DFT-PBEsol gives Ti4GeN2 in Cmcm (+1.5% [100] uniaxial strain) a volume per atom of 12.1 Å3/atom. Measurements on C2H12B2N2 (P21/c) find a volume of 7.55 Å³/atom (100 K, diffraction). r2SCAN+D3(BJ) predicts that C2H12B2N2 in P21/c has a volume per atom of 7.2 Å3/atom. DFT (r2SCAN) predicts that Sn2Pb4S3Te3 in P3m1 has a volume per atom of 29.8 Å3/atom. DFT-PBEsol gives InAl3Y2N6 in P1 a volume per atom of 13.3 Å3/atom. SevenNet-l3i5 (machine-learned potential) predicts that CuCeO3 in R-3c has a volume per atom of 11.7 Å3/atom. DFT (r2SCAN) gives RhAuCu4 in Pmmm (+3% biaxial strain in the (001) plane) a volume per atom of 13.3 Å3/atom. DFT (r2SCAN) predicts that Cu2AgScF8 in I-4 has a volume per atom of 12.2 Å3/atom. SevenNet-0 (machine-learned potential) predicts that MgPd2Zn in P4/mmm (P4/mmm order with 33% unlike pairs) has a volume per atom of 15.4 Å3/atom.